First-principles data

Compound & Space group & Case & lab value & Functional & Remark & Result \\
\hline
chalcopyrite AgGaS$_2$ & - & - & highest zone-centre phonon = 368.3 cm⁻¹ (E(TO) mode) & N12 & without LO-TO splitting & highest-frequency Γ mode without LO–TO splitting 357 1/cm \\
SnGeBi2Te5 & R3m & +2.4% uniaxial strain along [1-100], other dimensions held & - & r2SCAN0 & - & calculated E$_g$ 0.76 eV \\
RbAgPo & P4/nmm & - & - & SOGGA & without LO-TO splitting & highest-frequency Γ mode without LO–TO splitting 102 1/cm \\
SeOF$_2$ & Pca2$_1$, no. 29 & at 4 GPa & - & PET-OMAD-S+D3(BJ) (machine-learned potential) & without LO-TO splitting & highest-frequency Γ mode without LO–TO splitting 866 1/cm \\